[LDA] rhombohedral Sn₂Pb₃Si₃ in R3m: volume = 31 Å³ per atom
[PBE+U] LuFeO3 in Cc: volume = 12 Å³ per atom [experiment: LuFeO3 (Pnma): volume 10.94 Å³/atom (diffraction)]
[SevenNet-l3i5 (machine-learned potential)] SrCd2As2 in P-3m1: volume = 27 Å³ per atom
[AM05] trigonal PtNi₃Cu₂Al₄ in P3m1: volume = 14 Å³ per atom
[PBEsol] trigonal Ga₄Al₂N₃P₃ in P3m1, +2% biaxial strain in the (0001) plane: volume = 16 Å³ per atom
[PBEsol] 4H-ZnS in P6₃mc: volume = 19 Å³ per atom [experiment: volume 19.81 Å³/atom (4-layer polytype, diffraction)]
[PBE] rhombohedral Sc₄InAl₂N₇ in R3m, -0.75% uniaxial strain along [1-100]: volume = 11 Å³ per atom
[PBEsol] trigonal ordered Ga₀.₅Al₀.₅N in P3m1: volume = 11 Å³ per atom